Computed values

Ti<sub>5</sub>Te<sub>8</sub> in C2/m, #12
functional: r2SCAN+rVV10
max. atomic moment: 0.68 μ_B
saturation magnetic polarisation J<sub>s</sub>: 0.00 T
unsigned degree of spin polarisation at E<sub>F</sub>: 0.00 %
energy change from FM to the most stable non-FM ordering: -7 meV per magnetic atom

TiCo<sub>7</sub> in Fm-3m, #225
functional: PBEsol
max. atomic moment: 1.50 μ_B
saturation magnetic polarisation J<sub>s</sub>: 1.14 T
unsigned degree of spin polarisation at E<sub>F</sub>: 53 %
energy change from FM to the most stable non-FM ordering: 35 meV per magnetic atom

alpha-AgF<sub>2</sub>
functional: r2SCAN
max. atomic moment: 0.48 μ_B
saturation magnetic polarisation J<sub>s</sub>: 0.00 T
energy change from FM to the most stable non-FM ordering: -52 meV per magnetic atom
experimental value: ordered moment 0.7 μB (powder, for Ag, neutron diffraction)

Cu<sub>4</sub>NiSe<sub>4</sub> in I-42m, #121
functional: r2SCAN
max. atomic moment: 0.80 μ_B
saturation magnetic polarisation J<sub>s</sub>: 0.00 T
unsigned degree of spin polarisation at E<sub>F</sub>: 0.00 %
energy change from FM to the most stable non-FM ordering: -18 meV per magnetic atom

ScMoO2 in C2/c
functional: r2SCAN+U+rVV10
max. atomic moment: 2.10 μ_B
saturation magnetic polarisation J<sub>s</sub>: 0.00 T
energy change from FM to the most stable non-FM ordering: -576 meV per magnetic atom

pyrochlore Ca<sub>2</sub>Ru<sub>2</sub>O<sub>7</sub>
functional: HSE06
max. atomic moment: 1.54 μ_B
saturation magnetic polarisation J<sub>s</sub>: 0.00 T
energy change from FM to the most stable non-FM ordering: -63 meV per magnetic atom

Hf<sub>3</sub>VMn<sub>8</sub> in P3m1, #156
functional: r2SCAN
max. atomic moment: 3.18 μ_B
saturation magnetic polarisation J<sub>s</sub>: 0.00 T
unsigned degree of spin polarisation at E<sub>F</sub>: 0.00 %

Fe3Ir in P-6m2
functional: r2SCAN
max. atomic moment: 3.08 μ_B
saturation magnetic polarisation J<sub>s</sub>: 0.00 T
unsigned degree of spin polarisation at E<sub>F</sub>: 0.00 %
energy change from FM to the most stable non-FM ordering: -76.6 meV per magnetic atom

TiCrAs in P-62m
functional: r2SCAN
max. atomic moment: 2.55 μ_B
saturation magnetic polarisation J<sub>s</sub>: 0.55 T
unsigned degree of spin polarisation at E<sub>F</sub>: 51 %
energy change from FM to the most stable non-FM ordering: 90 meV per magnetic atom

FeO in C2/c
functional: HSE06
max. atomic moment: 3.39 μ_B
saturation magnetic polarisation J<sub>s</sub>: 0.00 T
energy change from FM to the most stable non-FM ordering: -47 meV per magnetic atom
experimental value: FeO (Fm-3m): ordered moment 4.03 μB (for Fe, for the composition Fe₀.₉₉O, at 8 K, by neutron diffraction, on a powder)

YMnAl in Imma, #74
functional: r2SCAN
max. atomic moment: 3.82 μ_B
saturation magnetic polarisation J<sub>s</sub>: 0.00 T
unsigned degree of spin polarisation at E<sub>F</sub>: 0.00 %
energy change from FM to the most stable non-FM ordering: -59 meV per magnetic atom

Hg3MnS4 in R3m
functional: HSE06
max. atomic moment: 4.34 μ_B
saturation magnetic polarisation J<sub>s</sub>: 0.00 T
energy change from FM to the most stable non-FM ordering: -44 meV per magnetic atom